* In2AlNAs2 (I-4m2), (100) surface, 4.0 Å film: HSE06 computed smallest direct gap 1.227 eV
* orthorhombic Sr2PdO4 (Pbam, #55), (010)-oriented surface, film 4.9 angstroms in thickness: PBEsol computed smallest direct gap 0.715 eV
* orthorhombic CdHgSeTe (Pmc2_1, #26), (110)-oriented surface, film 7.7 angstroms in thickness: HSE06 computed smallest direct gap 1.720 eV
* monoclinic InGa4P4As (Cm, #8): LDA (remark: doubtful: the result may owe much to the strain of another method's geometry) computed smallest direct gap 0.969 eV
* monoclinic LuBiO4 (P2/c, #13), (010)-oriented surface, film 10.8 angstroms in thickness: HISS (remark: doubtful: the cells may differ in a second way, such as a distortion that only some of them made, so their differences needn't come from the stated change) computed smallest direct gap 3.326 eV
* BaSiSe3 (C2/m), (001) surface, 5.3 Å film: vdW-DF3-opt1 computed smallest direct gap 2.618 eV
* rhombohedral HfTeH2 (R3m, #160): WC (remark: doubtful: the gap is so narrow that the bands may be crossed or inverted) computed smallest direct gap 0.504 eV
* SrCaSn (F-43m), (110) surface, 10.9 Å film: TASK computed smallest direct gap 1.292 eV
* monoclinic BaCuBiTe3 (P2_1/m, #11), (010)-oriented surface, film 4.4 angstroms in thickness: WC computed smallest direct gap 1.392 eV
* LiCdBO3 (P-1), (110) surface, 13.1 Å film: HSEsol computed smallest direct gap 3.910 eV
* Cd2ZnSe3 (Imm2): LDA computed smallest direct gap 0.436 eV [lab value: Cd2ZnSe3 (alloy, P63mc): band gap = 1.99 eV (295 K, photoluminescence)]
* orthorhombic GaS (Pnnm, #58), (100)-oriented surface, film 10.4 angstroms in thickness: HSE06 computed smallest direct gap 2.523 eV [lab value: bulk GaS (P63/mmc): smallest direct gap = 2.8 eV (298 K, approximate one-photon absorption edge)]
* orthorhombic GaAl2PSb2 (Imm2, #44), (100)-oriented surface, film 10.5 angstroms in thickness: N12-SX computed smallest direct gap 1.455 eV
* rhombohedral RbScTe2 (R-3m, #166), (11-20)-oriented surface, film 6.4 angstroms in thickness: PBEsol computed smallest direct gap 0.801 eV
* trigonal Cd2SSe (P3m1, #156), (11-20)-oriented surface, film 8.4 angstroms in thickness: LDA computed smallest direct gap 1.598 eV
* tetragonal Tl2ZnF4 (I4/mmm, #139), (001)-oriented surface, film 13.8 angstroms in thickness: HSE06 computed smallest direct gap 5.093 eV
* Cu2CdSiS3Se (Cm), (010) surface, 15.5 Å film: r2SCAN computed smallest direct gap 1.520 eV
* monoclinic KNaZnSe2 (C2/c, #15), (001)-oriented surface, film 8.1 angstroms in thickness: HSE12s computed smallest direct gap 2.825 eV
* CdCN2 (R-3m), (11-20) surface, 5.3 Å film: sX-LDA computed smallest direct gap 2.837 eV
* monoclinic CsAsF4 (C2, #5), (100)-oriented surface, film 7.6 angstroms in thickness: PBEsol computed smallest direct gap 4.848 eV
* orthorhombic Ca2CdO3 (Immm, #71): HSE06 computed smallest direct gap 4.111 eV
* rhombohedral MgSnGe2O6 (R3, #146): HSE06 computed smallest direct gap 4.045 eV, hole mass (harmonic mean over directions) 0.852 m_e
* trigonal K3Na3Bi2 (P3m1, #156), (11-20)-oriented surface, film 14.1 angstroms in thickness: HSE06 computed smallest direct gap 0.370 eV
* hexagonal BeO (P6_3/m, #176): HSE06 computed smallest direct gap 8.363 eV [lab value: BeO (P63mc): band gap = 10.6 eV]
* orthorhombic HfGeO4 (P2_12_12, #18), (010)-oriented surface, film 10.0 angstroms in thickness: HSE06 computed smallest direct gap 4.705 eV
* tetragonal RbNaSe (P4/nmm, #129), (100)-oriented surface, film 9.6 angstroms in thickness: HSE06 computed smallest direct gap 2.580 eV
* orthorhombic BaLaNO (Pca2_1, #29): vdW-DF-cx computed smallest direct gap 1.109 eV
* orthorhombic Cs2PdBi2 (Cmcm, #63), (010)-oriented surface, film 15.1 angstroms in thickness: r2SCAN+D3(BJ) computed smallest direct gap 1.007 eV
* tetragonal SnS (I4/m, #87): MS0 computed smallest direct gap 1.798 eV [lab value: SnS (alpha-SnS, orthorhombic Pnma): smallest direct gap = 1.3 eV (single crystal, 300 K, spectroscopic ellipsometry)]
* monoclinic Ge3AsP2 (C2/m, #12), 2D form, 2-layer: r2SCAN+D3(BJ) computed smallest direct gap 1.437 eV
* trigonal GaAl2BP4 (P3m1, #156), (11-20)-oriented surface, film 9.2 angstroms in thickness: TASK computed smallest direct gap 1.743 eV
* LiAuH2 (R-3m), (11-20) surface, 11.0 Å film: rSCAN computed smallest direct gap 1.637 eV